Computed values

| Formula | Space group | System | Functional | Debye temperature (elastic) [K] | experiment |
|---|---|---|---|---|---|
| In$_{5}$Al$_{2}$SbAs$_{6}$ | Imm2 | - | PET-OMAD-S+D3(BJ) (machine-learned potential) | 242.7 | - |
| Mg$_{3}$SSe$_{2}$ | Imm2 | - | PBEsol | 269.1 | - |
| Al3NP2 | P3m1 | - | r2SCAN+rVV10 | 598.8 | - |
| AlB2-type MgB$_{2}$ | P6/mmm | - | r2SCAN | 1068 | Debye temperature = 1050 K (fitted between 20 and 50 K, from the heat capacity's T³ term, on a powder) |
| ordered Sn$_{0.25}$Si$_{0.75}$ | Cmcm | lattice fixed to that of GeSi$_{3}$ | r2SCAN | 438.2 | - |
| In$_{2}$BPSb$_{2}$ | P3m1 | - | PBE | 238.2 | - |
| Si$_{2}$CO$_{6}$ | C2 | - | optB88-vdW | 674.4 | - |
| ordered CdSe$_{0.5}$Te$_{0.5}$ | R3m | - | SevenNet-l3i5 (machine-learned potential) | 158.9 | - |
| ordered Si$_{1.5}$Ge$_{0.5}$C | Cm | - | PET-MAD-S 1.6 (machine-learned potential) | 692.9 | - |
| TiWC2 | P4/mmm | - | PBEsol | 716.6 | - |
| rock-salt GeSe | Fm-3m | - | LDA | 357.2 | - |
| ordered In$_{0.5}$Al$_{0.5}$Sb | P3m1 | - | PBEsol | 229.1 | - |